DFT results

rhombohedral NaVTeO6 (R3) by DFT (r2SCAN) -> theoretical least direct gap 1.75 eV
Mg2ZnWO6 (R3) by DFT (r2SCAN) -> bulk modulus 166 GPa
Ni3GaAl (R-3m) by DFT (r2SCAN) -> net moment 0.00 μB/atom
hexagonal CsTaO2Br2 (P-62m) by r²SCAN+rVV10 -> net moment 0.00 μB/atom
trigonal SrGdAu2Ge2 (P-3m1) by DFT (r2SCAN) -> bulk modulus 73 GPa
rhombohedral Cs2CaYBr6 (R3m) by DFT (r2SCAN) -> net moment 0.00 μB/atom
monoclinic Ni2Si (C2/m), no spin by DFT (r2SCAN) -> volume 10.7 Å³/atom; vs experimental value: Ni2Si (P63/mmc): volume 10.51 Å³/atom (diffraction)
Cs4KAuSn4 (I-4) by DFT (r2SCAN) -> energy of formation -0.25 eV/atom
tetragonal LiSc2Ag (P4/nmm) by DFT-PBE -> volume 20.5 Å³/atom
orthorhombic Mn2B (Fddd) by DFT (r2SCAN) -> largest atomic moment 2.55 μB, magnetisation 0.00 T, size of the spin polarisation at Fermi level 0.0 %, lead of parallel spins over the best other order -316 meV per magnetic atom
orthorhombic MgNiPtO4 (Imma) by hybrid DFT (HSE06) -> largest atomic moment 1.70 μB, magnetisation 0.00 T, lead of parallel spins over the best other order -85 meV per magnetic atom
trigonal NaMnTiI6 (P312) by r²SCAN+U+rVV10 (remark: the magnetic order is undecided) -> largest atomic moment 4.61 μB, magnetisation 0.22 T, lead of parallel spins over the best other order 0.0 meV per magnetic atom
WOCl3 (P-421m) by r²SCAN+U+rVV10 (remark: the magnetic order is undecided) -> largest atomic moment 0.36 μB, magnetisation 0.00 T, lead of parallel spins over the best other order 0.0 meV per magnetic atom
PdRuF6 (R-3) by r²SCAN+rVV10 -> density 5.27 g/cm³, energy above competing phases -45 meV/atom, cohesive energy 3.85 eV/atom
BiClF8 (P2/c) by r²SCAN+D4 -> density 4.21 g/cm³, energy above competing phases 10 meV/atom
HgTi4TaF4 (R3m), compare: mixture by PBEsol against the same mixture -> energy in PBEsol above the mixture of its competing phases 69 meV per atom
triclinic CaTaO2N (P-1) by hybrid DFT (HSE06) -> theoretical band gap 4.62 eV; vs experimental value: CaTaO2N (perovskite, Pnma): optical gap 2.4 eV (powder, 298 K, diffuse reflectance onset)
monoclinic RbFeSO5 (P2_1) by a learned potential, on a structure that the potential relaxed and DFT didn't -> volume by a learned potential, on a structure that it relaxed and DFT didn't 16.69 Å³ per atom, formation energy by a learned potential, on a structure that it relaxed and DFT didn't -1.834 eV per atom, energy above rivals by a learned potential, on a structure that it relaxed and DFT didn't 63 meV per atom
tetragonal HgMnS2 (I-42d) by r²SCAN+rVV10 -> energy of formation -0.65 eV/atom
orthorhombic MgIn2F4 (Imm2) by DFT (r2SCAN) -> energy of formation -2.62 eV/atom
rhombohedral Hf5SnC3S (R3m) by DFT (r2SCAN) -> net moment 0.00 μB/atom
trigonal Ca2MnPCl3 (P3m1) by r²SCAN+rVV10 -> theoretical least direct gap 1.28 eV
monoclinic Co6Fe3Ge3O16 (Cm) by r²SCAN+U -> density 5.61 g/cm³, energy above competing phases 22 meV/atom
tetragonal GaMoO(AsO4)2 (P4cc) by r²SCAN+U -> net moment 0.00 μB/atom